Calculated properties

[PBEsol] ordered chalcopyrite SnZnP2: volume = 22.3 Å³ per atom
[HSE06] BiBa3As4 (Immm), uniaxially strained by +2.25% along [001]: volume = 34.0 Å³ per atom
[rev-vdW-DF2] Se2S (P21), -2.4% biaxial strain in the (001) plane (remark: doubtful: it relaxed to a cell whose proportions differ from the given one's by over 8%): volume = 24.6 Å³ per atom
[HSE06] NiMoF6 (R-3), +1.2% uniaxial strain along [0001]: volume = 13.6 Å³ per atom
[PBEsol] CoSr3N3 (Cmcm): volume = 17.3 Å³ per atom
[HSE06] Al3NiSc2 (R-3m): volume = 16.7 Å³ per atom
[r2SCAN] Pt2Te (P63/mmc): volume = 19.6 Å³ per atom
[MACE-MPA-0 (machine-learned potential)] ordered Y2S0.5Te2.5 (C2/m): volume = 33.5 Å³ per atom
[HSE06] MgPo (F-43m): volume = 36.8 Å³ per atom
[r2SCAN] ordered Mg0.5Zn0.5O (P3m1), uniaxially strained by -1.5% along [11-20]: volume = 11.8 Å³ per atom
[r2SCAN] CdV3N2 (P63/mmc): volume = 11.4 Å³ per atom
[PBEsol] CuNbO3 (R-3): volume = 11.1 Å³ per atom; vs lab value: CuNbO3 (C2/m): volume = 13.54 Å³/atom (diffraction)
[HSE06] ordered In0.5Ga0.5P (P3m1), (0001)-plane biaxial strain: -1.5%: volume = 22.4 Å³ per atom
[PBEsol] Ni8Co2Mn (C2/m): volume = 10.5 Å³ per atom
[PBEsol] NaKPH (P3m1): volume = 22.2 Å³ per atom
[PBEsol] Cd3SnS3Te (Amm2): volume = 22.5 Å³ per atom
[PET-OMat-S (machine-learned potential)] AlNi4La2Si3 (P-4m2): volume = 16.5 Å³ per atom
[PBEsol] TaHf2Cu6As6 (P-31m), (11-20)-plane biaxial strain: -3%: volume = 16.0 Å³ per atom
[r2SCAN] Sr6AsP2At3 (C2/m), uniaxially strained by +1% along [100]: volume = 36.7 Å³ per atom
[rev-vdW-DF2] ZrSi4C3Ge2 (Imm2): volume = 14.8 Å³ per atom
[LDA] Kr (Fm-3m): volume = 37.7 Å³ per atom
[MACE-MPA-0 (machine-learned potential)] CuAgPdS4 (Imma): volume = 19.2 Å³ per atom
[PBEsol] SnInO3 (P-31m): volume = 17.1 Å³ per atom
[SevenNet-l3i5 (machine-learned potential)] Cr2MoNbN2 (P4mm): volume = 11.2 Å³ per atom
[N12] AuZnNi8Sc2 (P-4m2): volume = 12.6 Å³ per atom
[MACE-MPA-0 (machine-learned potential)] Cr7Si (I4/mmm): volume = 11.6 Å³ per atom
[rev-vdW-DF2] Zr4N4BrClI2 (C2): volume = 23.1 Å³ per atom
[PET-OMAD-S (machine-learned potential)] CuCsF6 (R-3): volume = 16.5 Å³ per atom
[r2SCAN+D3(BJ)] Si2H4O2SSe (Pc), 2 GPa: volume = 12.7 Å³ per atom
[PET-MAD-S 1.6 (machine-learned potential)] Si4CN3 (Cmmm): volume = 9.0 Å³ per atom
[PET-OMat-S (machine-learned potential)] SrMg3PbN4 (Cm), +3% uniaxial strain along [001]: volume = 15.4 Å³ per atom
[SevenNet-l3i5 (machine-learned potential)] BiSr2SbO6 (C2/m): volume = 15.3 Å³ per atom